TPSS predicts that Zr2TaNbN4 (zirconium tantalum niobium nitride) (P2_1/m, No. 11) (superlattice period 2 + 2) (remark: doubtful: it includes the strain energy of another functional's geometry) has a formation energy per atom of -1.4 eV/atom.
PET-MAD-S 1.6 (machine-learned potential) predicts that Y2CF (R-3m, No. 166) has a formation energy per atom of -1.8 eV/atom.
PBE predicts that intermetallic Mo2PtAg (Pmm2, No. 25) has a formation energy per atom of 0.1 eV/atom.
PBE gives Sn (Fm-3m) (remark: doubtful) an electronic density of states near the Fermi level (within about 0.4 eV) of 0.545 states/eV per atom.
r2SCAN+rVV10+SOC predicts that a sheet of WS2 (two layers, turned 180°, S over W) has an IP of 5.5 eV.
MACE-MPA-0 (machine-learned potential) gives Al2NP (R3m, No. 160) a formation energy per atom of -0.8 eV/atom.
PBEsol predicts that B2PSb (R3m) (remark: doubtful: the gap is so narrow that the bands may be inverted) has an average electron effective mass of 0.31 m_e.
PBE gives a freestanding sheet of ZrSSe (bilayer, one layer rotated by 180°, Se directly above S) (remark: doubtful) an EA of 5.3 eV.
PBE+D3(BJ) gives a sheet of InGaSe2 (remark: doubtful) an EA of 4.2 eV.
GFN1-xTB (tight binding) gives MoWSSe3 (P3m1, No. 156) (superlattice period 2 + 2) an average electron effective mass of 0.95 m_e.
PBE+D3(BJ) gives a freestanding sheet of In2S3 (indium sulfide) (2L, θ = 0°, S aligned over a deeper S atom) an IP of 6.7 eV.
r2SCAN predicts that a sheet of PtSSe (two layers, parallel, S over Se) (remark: doubtful) has an EA of 4.2 eV.
CHGNet 0.3.0 (machine-learned potential) predicts that VTaO4 (vanadium tantalum oxide) (I-4m2, No. 119) has an atomic volume of 13 Å3/atom.
r2SCAN gives Ga2SbBi (R3m, No. 160) an electronic density of states near the Fermi level (within about 0.4 eV) of 0.044 states/eV per atom.
r2SCAN+D3(BJ) gives a sheet of TaS2 (two layers, parallel, S over a deeper S) a WF of 5.1 eV.
PBE gives wurtzite AlSb (P6_3mc, No. 186) a lattice parameter a of 4.385 Å, a c-axis lattice parameter of 7.217 Å, a ρ_calc of 4.111 g/cm3, a mean nearest-neighbour distance of 2.690 Å and a mean bond length at the Sb site for 4-fold coordination of 2.692 Å. In the lab, AlSb (F-43m) shows a density of 4218 kg/m³, or 4.218 g/cm³ (298 K).
r2SCAN+D3(BJ) gives a sheet of InGaS2 (two layers, parallel, S over In) a theoretical electronic band gap of 1.8 eV.
HSE06@PBE gives AlGaN2 (aluminum gallium nitride) (P3m1, No. 156) (superlattice period 3 + 3) a theoretical electronic band gap of 3.9 eV.
RPBE gives rutile TiO2 (P4_2/mnm, No. 136) a theoretical electronic band gap of 1.8 eV. As measured, it has a band gap of 3.05 eV (rutile).
MACE-MPA-0+D3(BJ) (machine-learned potential) gives MgZnCd2Se4 (magnesium zinc cadmium selenide) (Pc, No. 7) (superlattice period 2 + 2) a compression modulus of 49 GPa.
LDA gives matlockite-type BaFI (P4/nmm) an average electron effective mass of 0.47 m_e.
r2SCAN gives a sheet of BiSbTe3 (remark: doubtful) an EA of 4.2 eV.
LDA gives HfSnH4 (hafnium tin hydride) (R-3m, No. 166) an electronic density of states near the Fermi level (within about 0.4 eV) of 0.242 states/eV per atom.
HSE06 gives a freestanding sheet of Bi2SeTe2 a theoretical electronic band gap of 1.4 eV.
LDA gives SbAsFeGaO6 (R3) (1 + 1 superlattice) (remark: not the ground state) a maximum site-projected spin moment of 4.053 Bohr magnetons.
GFN1-xTB (tight binding) predicts that WMoSe4 (tungsten molybdenum selenide) (P-6m2, No. 187) has a hole effective mass (harmonic mean over directions) of 0.674 m_e.
PBE gives Al2AsP (Pmmm) (3 + 3 superlattice) a mean bond length at the As site for 6-fold coordination of 2.641 Å.
GFN1-xTB (tight binding) predicts that WMoS4 (tungsten molybdenum sulfide) (P-6m2, No. 187) (remark: doubtful: it relaxed to a cell whose proportions differ from the given one's by over 8%) has an atomic volume of 17 Å3/atom.
PBE gives hcp Ir an electronic density of states near the Fermi level (within about 0.4 eV) of 1.237 states/eV per atom.
PBE gives MnFeCoNi (Pmmm) (2 + 2 superlattice) an atomic volume of 12 Å3/atom.
PBEsol predicts that YScIn2Al2N6 (P3m1, No. 156) (superlattice period 2 + 2) (remark: doubtful: the cell may not be fully relaxed) has an average electron effective mass of 0.63 m_e.
PET-MAD-S 1.6+D3(BJ) (machine-learned potential) gives Al2AsPS4Se4 (P2) (1 + 1 superlattice) a Hill shear modulus of 10.05 GPa, a Hill Young's modulus EH of 25.54 GPa and a maximum phonon frequency at Γ (simulation cell) of 561.6 1/cm.